rutile-type CaBr2 (P42/mnm) / PBE+D3(BJ) / average volume per atom 33 Å³ per atom [experiment: CaBr2 (Pnnm): volume = 32.74 Å³/atom (diffraction)]
Sr4ZrTi3O12 (Pmmm), +0.5% biaxial strain in the (010) plane / PET-MAD-S 1.6 (machine-learned potential) / average volume per atom 13 Å³ per atom
α-quartz SiO2 / BKS (force field) / average volume per atom 13 Å³ per atom [experiment: volume = 12.58 Å³/atom (diffraction)]
Ge4SnSe5 (R-3m) / PBE / average volume per atom 24 Å³ per atom
tantalum tungsten molybdenum nitride (TaWMo2N4) (P3m1) / PBEsol / average volume per atom 10 Å³ per atom
HfSiO4 (P63mc) / PBE / average volume per atom 23 Å³ per atom [experiment: HfSiO4 (I41/amd): volume = 10.73 Å³/atom (diffraction)]
Zn5S3SeTe (C2221) / Stillinger-Weber (force field) / average volume per atom 22 Å³ per atom
gallium aluminum oxide (Ga3AlO6) (Cm), +1% biaxial strain in the (001) plane / GFN1-xTB (tight binding) / average volume per atom 11 Å³ per atom
NaIn intermetallic (Pmmn) / PBEsol / average volume per atom 26 Å³ per atom [experiment: NaIn (Fd-3m): volume = 24.63 Å³/atom (diffraction)]
niobium tungsten molybdenum selenide (NbW2MoSe8) (Pmm2), +0.75% biaxial strain in the (010) plane / PBE+D3(BJ) / average volume per atom 20 Å³ per atom
W2CSi (R-3m), at 3 GPa / r²SCAN / average volume per atom 12 Å³ per atom
SbGaSe2Te (R3m) / SevenNet-l3i5+D3(BJ) (machine-learned potential) / average volume per atom 25 Å³ per atom
zirconium titanium iron hydride (ZrTiFe2H2) (Amm2) / PBE / average volume per atom 11 Å³ per atom
ScAgSTe (Pmm2) / SCAN / average volume per atom 23 Å³ per atom
Pt3NiGe2Si2 (Pm), +3% biaxial strain in the (100) plane / r²SCAN / average volume per atom 16 Å³ per atom
PtNi4Cu5 (P4/mmm) / rev-vdW-DF2 / average volume per atom 12 Å³ per atom